Calculated properties

[r²SCAN] brownmillerite Sr2In2O5 (space group #46) (remark: doubtful): hole effective mass (harmonic mean over directions) = 0.747 m0
[revPBE] Pb2HfNbO6 (space group P4/mmm), at 9 GPa: DOS(EF) = 0.402 states/eV per atom
[MACE-MPA-0 (machine-learned potential)] Al2 Ni7 Sn2 (space group #187): Voigt–Reuss–Hill shear modulus = 40.76 GPa, aggregate Young's modulus Y (VRH) = 111.4 GPa, elastic constant C11 = 229.5 GPa, elastic constant C12 = 142.0 GPa, elastic constant C13 = 65.78 GPa, elastic constant C33 = 248.6 GPa
[GGA-PBEsol] yttrium chloride (YCl3), two-dimensional structure (remark: without LO-TO splitting): highest optical phonon frequency at Γ = 310 1/cm
[PET-OMat-S+D3(BJ) (machine-learned potential)] In1 N6 Sc2 Y3 (space group #10), -1.5% [100] uniaxial strain: strain-induced change in total energy = 2.633 meV/atom, uniaxial stress σ (positive in tension) = -4.264 GPa
[PBE+D3(BJ)] ordered Mg0.5Zn0.5H2O2 (space group #10), biaxially strained by +1.2% in the (100) plane: strain-induced change in total energy = 1.139 meV/atom, mean in-plane normal stress in the tension-positive convention = 2.346 GPa
[GGA-PBEsol] Hf1 Se2 Te2 V1, two-dimensional structure, at the lattice parameters of HfTaSe2Te2: electronic density of states near the Fermi level (within about 0.2 eV) = 0.512 states/eV per atom, spin polarisation near the Fermi level = 67.85 %, highest spin moment of any atom = 1.377 μ_B
[GGA-PBE] As1 Ga1 In2 Sb2 (space group #44): lowest zone-center optical phonon frequency (negative if imaginary) = 39.94 1/cm
[r²SCAN] VNbN2 (space group P3m1), at 10 GPa: a-axis lattice constant = 3.485 Å, unit-cell edge length c = 12.51 Å, density = 6.505 g/cm³, mean nearest-neighbor separation = 1.991 Å
[LDA] SnC (space group P63mc), +3% biaxial strain in the (0001) plane, other dimensions held: hole effective mass (harmonic mean over directions) = 0.169 m0
[EAM (force field)] FeCo2Ni (space group I4/mmm): elastic constant C44 = 108.1 GPa, polycrystalline Poisson's ratio ν (Hill average) = 0.344
[r²SCAN] Hf1 N3 Zr2 (space group #164): electronic density of states near the Fermi level (within about 0.2 eV) = 0.306 states/eV per atom
[GFN1-xTB (tight binding)] C3 Ge2 Nb1 Si4 (space group #156), at a pressure of 6 GPa: electronic density of states near the Fermi level (within about 0.2 eV) = 0.489 states/eV per atom
[AM05] Pb1 Se1 Te1 Zn1 (space group #160): formation energy per atom = -0.3 eV atom⁻¹
[GGA-PBEsol] In2AlPAs2 (space group I-4m2) (remark: doubtful: it includes the strain energy of another functional's geometry): formation energy per atom = -0.3 eV atom⁻¹
[GGA-PBE] ordered NaTa0.5Nb0.5O3 (space group #83): elastic constant C33 = 437.1 GPa, elastic constant C44 = 83.73 GPa, polycrystalline Poisson's ratio ν (Hill average) = 0.188, isotropic aggregate VP = 7.028 km/s, transverse wave speed cT in a polycrystalline solid = 4.358 km/s, elastic-constant Debye temperature TD = 620.7 K
[GGA-PBEsol] ScInGaN3 (space group P-3m1), on the lattice of ScInAlN3: theoretical band-gap energy = 0.8 eV
[GGA-PBE] GeTiO3 (space group Pm-3m): theoretical band-gap energy = 2.0 eV
[MACE-MPA-0 (machine-learned potential)] Pt1 W3 (space group #221): Voigt–Reuss–Hill shear modulus = 92.53 GPa, aggregate Young's modulus Y (VRH) = 252.2 GPa, elastic constant C11 = 406.0 GPa, elastic constant C12 = 256.6 GPa, elastic constant C44 = 106.8 GPa, polycrystalline Poisson's ratio ν (Hill average) = 0.363
[r2SCAN+D3(BJ)] Br1 S3, two-dimensional structure: IP = 5.5 eV
[LDA] C2 Hf1 Si1 (space group #160): average volume per atom = 13 A^3/atom
[MACE-MPA-0 (machine-learned potential)] RuNb2WC4 (space group Pmm2): formation energy per atom = 0.0 eV atom⁻¹
[r²SCAN] fcc ruthenium: average volume per atom = 14 A^3/atom; vs experiment: Ru (P63/mmc): volume 13.55 Å³/atom (diffraction)
[HSE06@PBE] Al2 In1 Sb3 (space group #44): theoretical band-gap energy = 1.2 eV
[GW (G0W0 from PBE)] lithium fluoride (LiF): theoretical band-gap energy = 13.9 eV; vs experiment: band gap 13.7 eV (single crystal, direct)
[r²SCAN] C3 Ge4 Si4 Sn3 (space group #160): theoretical band-gap energy = 0.0 eV
[GGA-PBEsol] Fe2Pt3Ni3 (space group Pmm2), +2.4% biaxial strain in the (001) plane, other dimensions held: mean nearest-neighbor separation = 2.521 Å, min. Pt–1NN distance = 2.482 Å, longest Pt bond length in the first coordination shell = 2.758 Å
[GGA-PBEsol] ordered CoGe0.5Si0.5 (space group #4), biaxially strained by +2% in the (001) plane: average volume per atom = 11 A^3/atom
[r²SCAN] gallium antimonide (GaSb) (space group #123), at the lattice parameters of AlSb: electronic density of states near the Fermi level (within about 0.2 eV) = 0.496 states/eV per atom, avg. Fermi velocity vF = 13.67 10⁵ m/s
[LDA] Br2 Cu1 Li1, two-dimensional structure, +1% in-plane uniaxial strain perpendicular to the shortest lattice vector (remark: doubtful: the reference from which the result counts may be unsound): IP = 5.7 eV
[GGA-PBEsol] Co2 Pd1 (space group #63), spin-polarized, FM: a-axis lattice constant = 2.590 Å, b-axis lattice constant = 13.48 Å, unit-cell edge length c = 4.148 Å, density = 10.29 g/cm³, mean nearest-neighbor separation = 2.461 Å
[GGA-PBE] As1 Bi1 In3 P1 (space group #6), biaxially strained by -0.8% in the (001) plane: strain-induced change in total energy = 1.128 meV/atom, mean in-plane normal stress in the tension-positive convention = -0.713 GPa